DFT results

We ran r2SCAN meta-GGA on hexagonal Pt2Ge (space group P6_3/mmc) and found that its mean atomic volume is 15.7 Å³ per atom.

When monoclinic Co2Ni (space group Cm) (+3% uniaxial strain along [001]) is calculated with r2SCAN meta-GGA, the mean atomic volume is 10.7 Å³ per atom.

We ran Stillinger-Weber (force field) on monoclinic Zn8S7Se (space group Pm) and found that its mean atomic volume is 20.3 Å³ per atom.

When orthorhombic CsRbGa2BrCl5 (space group Imm2) is calculated with PET-OMat-S+D3(BJ) (machine-learned potential), the mean atomic volume is 29.2 Å³ per atom.

When cubic Eu3Ir4Sn4 (space group I-43m) is calculated with PBE+U, the mean atomic volume is 24.6 Å³ per atom.

We ran DFT (PBE) on rhombohedral Pb3GeSi6 (space group R3m) and found that its mean atomic volume is 27.1 Å³ per atom.

When tetragonal Hf2ZrO6 (space group I4/mmm) is calculated with DFT (PBEsol), the mean atomic volume is 10.6 Å³ per atom.

We ran DFT (PBE) on orthorhombic Ga4P2AsSb (space group Pmm2) (-1% biaxial strain in the (100) plane) and found that its mean atomic volume is 23.3 Å³ per atom.

When B2 RhFe (space group Pm-3m) is calculated with SevenNet-l3i5 (machine-learned potential), the mean atomic volume is 13.7 Å³ per atom. In experiments on RhFe (Pm-3m), the volume is 13.41 Å³/atom (diffraction).

When HfZrV2Si2Ge2 (space group Pmm2) (-1.5% uniaxial strain along [001]) is calculated with DFT (PBEsol), the mean atomic volume is 15.8 Å³ per atom.

We ran DFT (PBEsol) on face-centered cubic Ir and found that its mean atomic volume is 14.0 Å³ per atom. In the lab, Ir (Fm-3m) shows a volume of 14.15 Å³/atom (diffraction).

We ran DFT (PBEsol) on trigonal GaAlN2 (space group P3m1) (+3% biaxial strain in the (0001) plane) and found that its mean atomic volume is 11.4 Å³ per atom.

We ran DFT (PBE) on Ti6Ni7Ga16 (space group Fm-3m) and found that its mean atomic volume is 14.5 Å³ per atom.

We ran MACE-MPA-0 (machine-learned potential) on orthorhombic AuCuSn2 (space group Imm2) (-1.5% uniaxial strain along [010]) and found that its mean atomic volume is 21.6 Å³ per atom.

When alpha-quartz SiO2 (space group P3221) (-1% uniaxial strain along [0001]) is calculated with DFT (PBEsol), the mean atomic volume is 12.8 Å³ per atom. In experiments on unstrained SiO2 (P3221), the volume is 12.56 Å³/atom (298 K, diffraction).

We ran PET-OMat-S (machine-learned potential) on hexagonal RuCo3 (space group P-6m2) (at 20 GPa) and found that its mean atomic volume is 10.5 Å³ per atom.

When hexagonal Ti2TaC2Si (space group P6_3mc) is calculated with PET-MAD-S 1.6 (machine-learned potential), the mean atomic volume is 12.3 Å³ per atom.

When C49 TiSi2 (space group Cmcm) is calculated with PET-OMat-S (machine-learned potential), the mean atomic volume is 14.4 Å³ per atom. In the lab, TiSi2 (Fddd) shows a volume of 14.14 Å³/atom (diffraction).

When trigonal ZrSiCSn (space group P3m1) is calculated with PET-OMat-S (machine-learned potential) (remark: doubtful: the cell's symmetry or starting geometry may have kept it from a lower structure), the mean atomic volume is 19.2 Å³ per atom.

We ran DFT-LDA on hexagonal Mo (space group P6_3/mmc) and found that its mean atomic volume is 15.4 Å³ per atom. In experiments on Mo (Im-3m), the volume is 15.57 Å³/atom (diffraction).

When tetragonal Fe5Co2Pt2Mn (space group P4/mmm) is calculated with PET-OMat-S (machine-learned potential), the mean atomic volume is 12.4 Å³ per atom.

We ran DFT (PBEsol) on trigonal LaCrTeO6 (space group P-31c) (+0.75% uniaxial strain along [11-20]) and found that its mean atomic volume is 13.3 Å³ per atom.

We ran r2SCAN meta-GGA on tetragonal LaYAl2O6 (space group I-42m) and found that its mean atomic volume is 10.5 Å³ per atom.

We ran SevenNet-0+D3(BJ) (machine-learned potential) on Hg2ZnTe3 (space group C2) (remark: doubtful: it relaxed to a cell whose proportions differ from the given one's by over 8%) and found that its mean atomic volume is 29.0 Å³ per atom.

When tetragonal Hg5Se4Te (space group I-4m2) is calculated with DFT (PBEsol), the mean atomic volume is 29.9 Å³ per atom.

When monoclinic Nb2TiWO8 (space group Cm) (-0.75% uniaxial strain along [001]) is calculated with r2SCAN meta-GGA, the mean atomic volume is 12.6 Å³ per atom.

We ran DFT (PBE) on TaSbO5 (space group I4mm) and found that its mean atomic volume is 19.1 Å³ per atom.

We ran PET-OMat-S+D3(BJ) (machine-learned potential) on B2AsSb (space group P3m1) and found that its mean atomic volume is 15.8 Å³ per atom.

We ran DFT (PBE) on hexagonal TiZn2 (space group P6_3/mmc) (-0.5% uniaxial strain along [11-20]) and found that its mean atomic volume is 15.1 Å³ per atom. Experiment gives unstrained TiZn2 (P63/mmc) a volume of 15.19 Å³/atom (diffraction).

When L11 CoPt (space group R-3m) (spins alternating (0001) planes) is calculated with DFT (PBE), the mean atomic volume is 13.6 Å³ per atom. Measurements on CoPt (P4/mmm) find a volume of 13.34 Å³/atom (diffraction).

We ran PET-OMAD-S (machine-learned potential) on fluorite-type CuAl2 (space group Fm-3m) and found that its mean atomic volume is 15.7 Å³ per atom. Measurements on CuAl2 (I4/mcm) find a volume of 14.96 Å³/atom (diffraction).

When Mg4TiN4 (space group P-43m) is calculated with PET-OMAD-S (machine-learned potential), the mean atomic volume is 12.4 Å³ per atom.